Computed values

Formula, Space group, System, Functional, Remark, Result, expt.
3R-MoS2, "R3m, no. 160", "2D sheet, 2-layer-thick film", HSE06@PBE, doubtful, ionisation energy 5.53 eV, "MoS2 (2H monolayer, P63/mmc): ionisation energy = 6.02 eV (monolayer, UPS)"
zinc-blende SnC, "F-43m, no. 216", "V(C)[0] defect, 32-atom simulation cell", DFT (PBE), "doubtful: the moment doesn't fit the electron count, so bands are partly filled on this k-mesh", computed widest DOS gap near the Fermi level E_F 0.620 eV; computed energy gap between occupied and unoccupied states 0.000 eV, -
Mg2Sn3Ge3O8, "Pm, no. 6", -, DFT (PBE), doubtful: it includes the strain energy of another functional's geometry, mixing enthalpy with respect to P21/m MgSn3O4 and P21/m MgGe3O4 5.372 meV per atom, -
Ti2S3Se, "P3m1, no. 156", "V(S)[0] defect (site 1 of 3), 24-atom supercell, referenced to the pure elements", PBE+D3(BJ), -, formation energy E_f 3.10 eV, -